ZrO2 (space group No. 125)
functional: HSE06 hybrid DFT
calculated least direct gap: 5.78 eV
calculated band gap with spin-orbit coupling: 5.69 eV
lab value: ZrO2 (monoclinic, P21/c): smallest direct gap = 5.3 eV (electron energy loss spectroscopy); ZrO2 (phase not stated): band gap = 5.8 eV (indirect)

CoH4C6O3 (space group No. 2)
functional: r2SCAN+rVV10
calculated least direct gap: 3.02 eV

KNa2Ag3Cl6 (space group No. 12)
functional: HSE06 hybrid DFT
calculated least direct gap: 4.08 eV
calculated band gap with spin-orbit coupling: 3.91 eV

Sr2BiScO6 (space group No. 225)
functional: HSE06 hybrid DFT
calculated least direct gap: 3.89 eV
calculated band gap with spin-orbit coupling: 3.89 eV
calculated least direct gap with spin-orbit coupling: 3.93 eV

K2LiAl3F12 (space group R-3m)
functional: HSE06 hybrid DFT
calculated least direct gap: 9.18 eV
calculated band gap with spin-orbit coupling: 8.96 eV

InV(PO4)2 (space group No. 12)
functional: HSE06 hybrid DFT
calculated least direct gap: 3.46 eV

V9O22 (space group No. 4)
functional: HSE06 hybrid DFT
calculated least direct gap: 1.96 eV

Pb6(BAs4O16)(AsO4) (space group P-4)
functional: HSE06 hybrid DFT
calculated least direct gap: 4.54 eV
calculated band gap with spin-orbit coupling: 4.20 eV
calculated least direct gap with spin-orbit coupling: 4.28 eV

C12H14Cl2N2OS (space group No. 2)
functional: HSE06 hybrid DFT
calculated least direct gap: 3.85 eV
calculated band gap with spin-orbit coupling: 3.85 eV

C12H8Cl2N2O2Os (space group No. 7)
functional: HSE06 hybrid DFT
calculated least direct gap: 3.07 eV
calculated band gap with spin-orbit coupling: 2.94 eV
calculated least direct gap with spin-orbit coupling: 2.98 eV

4H-SiC
functional: GW (G0W0@r2SCAN)
calculated least direct gap: 4.70 eV
quasiparticle weight at valence top: 0.80
quasiparticle weight at conduction bottom: 0.83
lab value: SiC (3C, F-43m): smallest direct gap = 6.0 eV (298 K)

Ba2BN2Cl (space group No. 166)
functional: HSE06 hybrid DFT
calculated least direct gap: 4.02 eV
calculated band gap with spin-orbit coupling: 3.33 eV

K2Cr4O13 (space group Pc)
functional: HSE06 hybrid DFT
calculated least direct gap: 3.34 eV
calculated band gap with spin-orbit coupling: 3.34 eV

NaMnInCl4 (space group No. 11)
functional: r2SCAN+U+rVV10
calculated least direct gap: 3.86 eV

FeAl2O4 (space group No. 1)
functional: HSE06 hybrid DFT
calculated least direct gap: 3.23 eV

C24H37AuCl4O10 (space group No. 2)
functional: HSE06 hybrid DFT
calculated least direct gap: 1.28 eV
calculated band gap with spin-orbit coupling: 1.24 eV
calculated least direct gap with spin-orbit coupling: 1.34 eV

(NH4)2H2P2O6 (space group Pccn)
functional: HSE06 hybrid DFT
calculated least direct gap: 6.88 eV
calculated band gap with spin-orbit coupling: 6.78 eV

BaFeO2Br (space group No. 12)
functional: HSE06 hybrid DFT
calculated least direct gap: 3.51 eV

SrCdOSe (space group P63mc)
functional: HSE06 hybrid DFT
calculated least direct gap: 2.45 eV
calculated band gap with spin-orbit coupling: 2.32 eV
calculated least direct gap with spin-orbit coupling: 2.32 eV

Ni3Cr10O18 (space group P-3)
functional: r2SCAN+U
calculated least direct gap: 2.59 eV

spinel ZnCr2Se4
functional: HSE06 hybrid DFT
calculated least direct gap: 1.36 eV
lab value: optical gap = 1.28 eV (spinel, optical measurement)

KNa2CuF8 (space group P-1)
functional: HSE06 hybrid DFT
calculated least direct gap: 1.99 eV

HgIn4As4Se (space group No. 160)
functional: HSE06 hybrid DFT
calculated least direct gap: 0.30 eV
calculated band gap with spin-orbit coupling: 0.17 eV
calculated least direct gap with spin-orbit coupling: 0.17 eV

Sr2Zn2As3 (space group No. 12)
functional: GW (G0W0@r2SCAN)
calculated least direct gap: 0.87 eV
quasiparticle weight at valence top: 0.75
quasiparticle weight at conduction bottom: 0.77
calculated band gap with spin-orbit coupling: 0.80 eV
calculated least direct gap with spin-orbit coupling: 0.86 eV